Simulation summary

We ran TPSS on Sn₂HfTiO₆ (Pmm2) (in the unit cell of Pb₂HfTiO₆) and found that its computed minimum vertical band gap is 1.644 eV.
We ran revPBE on CuPt-ordered Ga₀.₅Al₀.₅As (R3m) (+2.4% equibiaxial strain in (0001)) and found that its computed minimum vertical band gap is 0.301 eV.
As measured, YPO4 (I41/amd) has an optical gap of 8.55 eV (powder, 7 K, exciton peak in VUV luminescence excitation spectrum). When xenotime YPO₄ is calculated with HSE06@PBE, the computed minimum vertical band gap is 7.856 eV.
When Cu₆In₃Al₂GaO₁₂ (P3̄1m) (+2% equibiaxial strain in (0001)) is calculated with RPBE+D3, the computed minimum vertical band gap is 0.656 eV.
We ran GLLB-SC on B₆P (R3̄m) and found that its computed minimum vertical band gap is 3.819 eV.
When beta-WSi₂ is calculated with HSE06, the computed minimum vertical band gap is 1.202 eV.
We ran PBEsol on BaBi₂HfO₆ (R32) and found that its computed minimum vertical band gap is 0.602 eV.
When Pb2TeS (R-3m) (+3% biaxial strain in the (0001) plane) is calculated with r2SCAN, the computed minimum vertical band gap is 0.917 eV.
Experiment gives TiO2 (P42/mnm) a smallest direct gap of 3.2 eV (rutile). When rutile TiO2 (P42/mnm) is calculated with PBE0, the computed minimum vertical band gap is 4.048 eV.
When AuCu₂I₃ (P3m1) is calculated with r2SCANh, the computed minimum vertical band gap is 1.643 eV.
We ran PBEsol+U on Cu₂CdSnO₄ (C2/m) (+1% equibiaxial strain in (001)) and found that its computed minimum vertical band gap is 0.820 eV.
When CaMgAsI (Pmm2) is calculated with HSE06, the computed minimum vertical band gap is 2.142 eV.
We ran HSE06 on a sheet of HfSTe (+0.5% biaxial strain in its plane) and found that its computed minimum vertical band gap is 1.079 eV.
When ordered Hf₀.₅Zr₀.₅O₂ (Pc) (-0.5% equibiaxial strain in (001)) is calculated with r2SCAN, the computed minimum vertical band gap is 4.745 eV.
When ordered Ge₀.₂₅Si₀.₇₅ (R3m) is calculated with HSEsol, the computed minimum vertical band gap is 1.786 eV.
We ran HSEsol on Pb₂ScVO₆ (Amm2) (in the unit cell of Pb₂ScNbO₆) and found that its computed minimum vertical band gap is 3.409 eV.
We ran RPBE on a nanosheet of CuI (uniaxial strain of -1.5% in the sheet plane, transverse to the shortest primitive vector) and found that its computed minimum vertical band gap is 2.286 eV.
We ran PBE0@PBE on ordered In₀.₇₅Al₀.₂₅N (Pm) and found that its computed minimum vertical band gap is 1.998 eV.
When zinc blende GeC (F4̄3m) is calculated with LDA, the computed minimum vertical band gap is 3.682 eV.
When ordered ZnS₀.₇₅Se₀.₂₅ (P3m1) (under 4.5 GPa pressure) is calculated with PBEsol, the computed minimum vertical band gap is 1.765 eV.
Experiment gives unstrained BAs (F-43m) a smallest direct gap of 4.12 eV (298 K, ellipsometry). When cubic BAs (+1% equibiaxial strain in (001)) is calculated with PBEsol, the computed minimum vertical band gap is 3.044 eV.
We ran HSE06@PBE on W₂MoO₉ (Cmmm) (-0.75% equibiaxial strain in (001)) and found that its computed minimum vertical band gap is 2.650 eV.
We ran GLLB-SC on a nanosheet of In₂PBr and found that its computed minimum vertical band gap is 1.356 eV.
We ran HSEsol on Ba₂HgZnO₄ (P4/mmm) (+2% biaxial strain in (001), no Poisson relaxation) and found that its computed minimum vertical band gap is 2.655 eV.